half-Heusler NiPbTi in F-43m was studied in DFT (PBEsol), where its average volume per atom equals 17.7 Å³ per atom.

Ge5SiSn6 in P3m1 (biaxially strained by -2.4% in the (0001) plane) was studied in SevenNet-l3i5 (machine-learned potential), where its average volume per atom equals 28.7 Å³ per atom.

Within PET-MAD-S 1.6 (machine-learned potential), N2Na2Ti in P-3m1 is found to have an average volume per atom of 15.9 Å³ per atom.

Within DFT (PBEsol), HfLi2Na2O2S2 in C2/m is found to have an average volume per atom of 14.6 Å³ per atom.

Ba2FeO6Ta in P4/mmm (biaxially strained by +1.6% in the (001) plane) was studied in DFT (r2SCAN) (remark: not the ground state), where its average volume per atom equals 13.7 Å³ per atom.

Within DFT (PBEsol), Co2Ga3Pt in P4/mmm is found to have an average volume per atom of 12.7 Å³ per atom.

Within EAM (force field), Ta4WMo3 in Fmmm is found to have an average volume per atom of 16.7 Å³ per atom.

S8Sn3Ti in R-3m (biaxially strained by +1% in the (11-20) plane) was studied in DFT (PBEsol), where its average volume per atom equals 22.5 Å³ per atom.

Within hybrid DFT (HSE06), Ag4Li in Immm is found to have an average volume per atom of 17.3 Å³ per atom.

SrCuSCl in P4/nmm was studied in DFT (PBEsol), where its average volume per atom equals 20.1 Å³ per atom.

In the lab, GaTe (C2/m) shows a volume of 29.94 Å³/atom (diffraction). rock-salt GaTe in Fm-3m was studied in DFT-LDA, where its average volume per atom equals 23.8 Å³ per atom.

Within MACE-MPA-0 (machine-learned potential), AlMoV2 in P42/mmc is found to have an average volume per atom of 14.5 Å³ per atom.

Within rev-vdW-DF2, Cl2F6Fe in R-3 is found to have an average volume per atom of 14.9 Å³ per atom.

Experiment gives Ga3Pt5 (Cmmm) a volume of 14.74 Å³/atom (diffraction). Ga3Pt5 in Pbam was studied in PET-MAD-S 1.6 (machine-learned potential), where its average volume per atom equals 15.0 Å³ per atom.

Within DFT (r2SCAN), Al5Ni2Ti in P2/m is found to have an average volume per atom of 14.0 Å³ per atom.

Within DFT (r2SCAN), MoNiRu2 in P4/mmm (ε_[100] = +0.8%, uniaxial) is found to have an average volume per atom of 13.3 Å³ per atom.

Ti3CoPd2Ge3 in Amm2 (-0.5% biaxial strain in the (001) plane) was studied in DFT (PBEsol), where its average volume per atom equals 14.5 Å³ per atom.

Ce2MnIr4As3 in P-4m2 was studied in DFT (r2SCAN) (remark: not the ground state; doubtful: the cell isn't fully relaxed), where its average volume per atom equals 18.0 Å³ per atom.

Experimentally, Sc2O3 (Ia-3) has a volume of 11.80 Å³/atom (diffraction). Within rigid-ion Morse (force field), Sc2O3 in R-3 is found to have an average volume per atom of 12.4 Å³ per atom.

ordered Sn0.8Ge0.2Te in I4/mmm (ε_[001] = +1.5%, uniaxial) was studied in DFT (PBEsol), where its average volume per atom equals 30.5 Å³ per atom.

Within hybrid DFT (HSE06), AlMo2Rh in P4/mmm is found to have an average volume per atom of 14.6 Å³ per atom.

CdPbSeTe in P4/nmm was studied in MACE-MPA-0 (machine-learned potential), where its average volume per atom equals 30.6 Å³ per atom.

AuCNO in Cmcm (P = 8 GPa) was studied in HSE06+D3, where its average volume per atom equals 12.9 Å³ per atom.

ScGaBr6 in Fm-3m was studied in PET-MAD-S 1.6+D3(BJ) (machine-learned potential), where its average volume per atom equals 34.2 Å³ per atom.

Within SevenNet-0+D3(BJ) (machine-learned potential), cubic double perovskite AlO6Sr2Ta is found to have an average volume per atom of 11.9 Å³ per atom.

Experimentally, O2Si (P42/mnm) has a volume of 7.76 Å³/atom (diffraction). stishovite (O2Si) was studied in BKS (force field), where its average volume per atom equals 7.6 Å³ per atom.

Within DFT (r2SCAN), Cu2HgSnS4 in I-42m is found to have an average volume per atom of 21.3 Å³ per atom.

Ag2HfO6W in R3 was studied in hybrid DFT (HSE06), where its average volume per atom equals 13.9 Å³ per atom.

NbSe5Ta in C2/m was studied in DFT (PBEsol), where its average volume per atom equals 27.6 Å³ per atom.

Cr2HfV5 in I4/mmm was studied in DFT-LDA, where its average volume per atom equals 12.9 Å³ per atom.

Within DFT (r2SCAN), Sb3Sn in R-3m (ε_[11-20] = +2%, uniaxial) is found to have an average volume per atom of 30.8 Å³ per atom.

Al2Ge4La2Sr in P-1 (P-1 ordering) was studied in DFT (PBEsol), where its average volume per atom equals 22.8 Å³ per atom.